{"formula": "Na2In2S3", "sg": "C2/m", "case": "+1.6% biaxial strain in the (010) plane, other dimensions held", "xc": "PBE", "mean distance to the nearest neighbour [Å]": 2.701, "shortest distance from In to its first shell of neighbours [Å]": 2.544, "longest distance from In to its first shell of neighbours [Å]": 2.791}
{"formula": "HfFePdSi2", "sg": "I-4m2, tetragonal", "xc": "r2SCAN", "theoretical band gap [eV]": 0.0}
{"formula": "cubic perovskite PbZrO3", "xc": "SevenNet-l3i5 (machine-learned potential)", "energy of formation [eV per atom]": -2.4}
{"formula": "antifluorite Li2S", "sg": "Fm-3m", "case": "-2% biaxial strain in the (001) plane", "xc": "CHGNet 0.3.0+D3(BJ) (machine-learned potential)", "volume [Å³ per atom]": 14, "expt.": "unstrained Li2S (Fm-3m): volume 15.62 Å³/atom (diffraction)"}
{"formula": "La2NiSiO6", "sg": "P4/mmm", "xc": "PBE", "remark": "not the ground state", "density of states within about 0.2 eV of the Fermi level [states/eV per atom]": 0.165, "spin polarisation near the Fermi level [%]": -60.13, "largest spin moment on one atom [μB]": 0.395}
{"formula": "PbGe3S4", "sg": "Pm, monoclinic", "xc": "PBEsol", "hole mass (harmonic mean over directions) [m_e]": 1.740}
{"formula": "Sr2AlVO6", "sg": "Fm-3m, cubic", "xc": "TPSS", "hole mass (harmonic mean over directions) [m_e]": 1.055}
{"formula": "ScAl3O6", "sg": "Cm, monoclinic", "case": "at the lattice parameters of ScGa3O6", "xc": "HSE06", "theoretical band gap [eV]": 5.6}
{"formula": "HfTiSe4", "sg": "I4_1/amd, tetragonal", "xc": "HSE06", "theoretical band gap [eV]": 1.5}
{"formula": "Sn3Se2Te", "sg": "P-3m1, trigonal", "xc": "PET-OMat-S (machine-learned potential)", "lowest optical phonon at the zone centre (negative if imaginary) [cm⁻¹]": -35.28}
{"formula": "Co2NiSi6", "sg": "P-3m1, trigonal", "xc": "PET-OMat-S (machine-learned potential)", "volume [Å³ per atom]": 13}
{"formula": "cassiterite (SnO2)", "case": "uniaxial strain ∥ [001]: -1%", "xc": "PBEsol", "lattice constant a [Å]": 4.791, "lattice constant c [Å]": 3.184, "density [g/cm³]": 6.848, "mean distance to the nearest neighbour [Å]": 2.065, "shortest distance from Sn to its first shell of neighbours [Å]": 2.065, "longest distance from Sn to its first shell of neighbours [Å]": 2.072, "expt.": "unstrained SnO2 (cassiterite, P42/mnm): density 6.99 g/cm³ (pure material); unstrained SnO2 (rutile, P42/mnm): a = 4.737, c = 3.186 Å (low temperature)"}